Within DFT-r2SCAN, LaMg2Cu2 (C2/m) is found to have a shear modulus of 23 GPa and a Young's modulus of 61 GPa.
The (10-13) facet of lithium iron aluminum hydride (LiFeAlH$_6$) (#173) (spin polarization neglected) was studied in DFT-r2SCAN (remark: perhaps lowered by a distortion), where its surface energy equals 0.8 J/m2.
Within r²SCAN+rVV10, InGeSe (#166) is found to have a volume of 27 Å³/atom.
Within the RPA on formation and cohesion (on r²SCAN's orbitals), orthorhombic Fe$_3$B is found to have a cohesive energy by the RPA of 4.76 eV per atom and a formation energy by the RPA of -0.195 eV per atom.
Within r²SCAN+rVV10, the (100) facet of chalcopyrite ZnSnAs$_2$ is found to have a surface energy of 0.8 J/m2.
Within DFT-HSE06, Ba$_5$OS$_4$ (#166) is found to have a calculated band gap of 3.1 eV.
Within r²SCAN+U, the (101) surface of Li4Fe3GaO8 (P-4m2) is found to have a surface energy of 0.9 J/m2.
Within DFT-r2SCAN, intermetallic Mn$_2$Zn$_5$ (#15) is found to have a volume of 14 Å³/atom.
Within DFT-r2SCAN, intermetallic MnAl$_5$ (#189) is found to have a density of 3.54 g/cm³, an energy above competing phases of 60 meV/atom, a cohesive energy of 3.63 eV/atom and a states at Fermi level of 0.41 per eV per atom.
Within DFT-PBEsol, C15 PrOs$_2$ is found to have a shear modulus of 22 GPa and a Young's modulus of 64 GPa.
Nb3Cr3N (Fd-3m) was studied in DFT-r2SCAN, where its largest atomic moment equals 1.08 μB, its magnetisation equals 0.08 T and its size of the spin polarisation at Fermi level equals 42 %.
strontium silver silicide (SrAg$_3$Si) (#129) was studied in DFT-r2SCAN, where its shear modulus equals 21 GPa and its Young's modulus equals 57 GPa.
The (103) facet of intermetallic LaPd$_2$Al$_2$ (#129) was studied in DFT-r2SCAN, where its work function equals 3.8 eV.
TaVO5 (Pnma) was studied in DFT-r2SCAN, where its mean voltage with Li down to 0.05 V equals 1.01 V, its capacity for Li down to 0.05 V equals 859 mAh/g and its change of volume with Li down to 0.05 V equals 31 %.
Within r²SCAN+rVV10, intermetallic Sc$_2$PtSn (#11) is found to have a net magnetic moment of 0.0 μB/atom.
Within DFT-r2SCAN, Cu$_3$AsS$_4$ (#31) is found to have a volume of 18 Å³/atom. When it is measured, the volume is 18.46 Å³/atom (diffraction).